Computed values

HSE run on hexagonal YKO2 [P63/mmc, no. 194] finished: theoretical Eg^dir = 5.71 eV, density = 4.14 g/cm^3, energy relative to the most stable decomposition products = -122 meV per atom
r2SCAN, quasi-harmonic to first order run on orthorhombic ZrSc [Pmmn, no. 59] finished: r2SCAN-calculated average linear thermal expansivity at room temperature = 6.7 ×10⁻⁶ K⁻¹, mean linear CTE (300–1000 K, r2SCAN) = 7.1 ×10⁻⁶ K⁻¹, Grüneisen γ (300 K, r²SCAN) = 0.87
r2SCAN+rVV10 run on hexagonal AgKTe [P63/mmc, no. 194] finished: volume = 30.6 A^3/atom
r2SCAN+rVV10 run on monoclinic TaSe2S [P21/m, no. 11] finished: ωp,max = 7.95 eV, ratio of the largest to the intermediate principal plasma frequency = 2.2
r2SCAN+D4, averaged at 300 K run on ScI3 [P63/mmc] finished: average effective mass of holes = 1.10 m_0
DD-r2SCANH with spin-orbit coupling run on orthorhombic NbCsB2O6 [Pmn21, no. 31] finished: theoretical Eg = 6.42 eV
r²SCAN run on brucite Mg(OH)2 [P-3m1] finished: high-frequency dielectric constant ε∞ (r2SCAN) = 2.53; vs lab value: electronic permittivity 2.5 (brucite, single crystal, along c, square of measured refractive index)
r²SCAN run on hexagonal Ga2Ho [P6/mmm, no. 191] (remark: 4f levels left out) finished: theoretical Eg = 0.00 eV
r2SCAN with spin-orbit coupling run on Tl3BiSe3 [R3m] finished: r2SCAN spin splitting at the valence band maximum = 78 meV, r2SCAN-calculated Rashba SOC parameter α of the VB edge = 0.55 eV Å, conduction-band-edge spin splitting calculated with r²SCAN = 32 meV, Rashba parameter at the conduction band minimum (r2SCAN) = 0.64 eV Å, r²SCAN single-axis weight of the spin polarisation at the bottom of the conduction band = 50 %
HSE run on Na4HfMo4O16 [I41/a] finished: theoretical Eg^dir = 5.10 eV
r2SCAN+rVV10 run on monoclinic LiSCN [C2/m, no. 12] finished: enthalpy of formation = -0.40 eV atom⁻¹
r²SCAN run on rhombohedral SrCO3 [R3m, no. 160] finished: volume = 12.8 A^3/atom; vs lab value: SrCO3 (Pnma): volume 12.95 Å³/atom (diffraction)
r2SCAN+U run on monoclinic VTiLi2O4 [P2/m, no. 10] (remark: the magnetic order is undecided) finished: largest atom-resolved magnetic moment = 1.93 μB, saturation magnetisation μ_0M_s = 0.00 T, energy advantage of parallel spin alignment over the best alternative arrangement = -58 meV per magnetic atom
optB86b-vdW run on orthorhombic Sn2TlSe2Cl [Pmn21, no. 31] finished: density = 6.17 g/cm^3, energy relative to the most stable decomposition products = 23 meV per atom
r²SCAN run on orthorhombic Pb2TlTe2Br [Immm, no. 71] finished: volume = 36.1 A^3/atom
r²SCAN run on tetragonal IrRb3O4 [I4/mmm, no. 139] finished: enthalpy of formation = -1.35 eV atom⁻¹
r²SCAN run on tetragonal AlNdSi [I41md, no. 109] (remark: 4f moments left out) finished: magnetic moment = 0.00 μB per atom; vs lab value: saturation moment per atom 0.9667 μB (noncentrosymmetric tetragonal I4_1md, single crystal, in a saturating field, 2 K, magnetometry)
r2SCAN+rVV10 run on orthorhombic Cd2BaI6 [Pmmn, no. 59] finished: enthalpy of formation = -1.10 eV atom⁻¹
r2SCAN+rVV10 run on cubic CrSI [F-43m, no. 216] finished: highest hole effective mass in any crystal direction = 3.10 m_0, energy separation to the next band at the valence band maximum = 0.16 eV, minimum CB to CB+1 separation ΔE_min around the CBM = 0.33 eV, minimum VB1–VB2 splitting over states near the VBM = 0.00 eV
r2SCAN, of the electrons alone, at long wavelengths run on orthorhombic Li2CsCl3 [Imm2, no. 44] finished: real part of the refractive index = 1.589, double refraction = 0.007
an independent-particle absorption spectrum (r2SCAN, shifted to HSE06's gap) run on orthorhombic CuNa2As [Cmcm, no. 63] finished: IPA optical dielectric constant = 8.87, long-wavelength birefringence in the independent-particle approximation = 0.832, static refractive index in the independent-particle approximation = 2.98, variation of the optical absorption onset with polarisation = 0.51 eV, theoretical energy of the absorption threshold above the fundamental gap = 0.34 eV
r2SCAN+rVV10 run on rhombohedral Ag3Rb3As2 [R-3m, no. 166] finished: volume = 29.1 A^3/atom
GW (G0W0@r2SCAN) run on LiAs [P21/c] finished: theoretical Eg = 1.20 eV
rev-vdW-DF2 run on orthorhombic SnInSeCl [Pmn21, no. 31] finished: density = 5.16 g/cm^3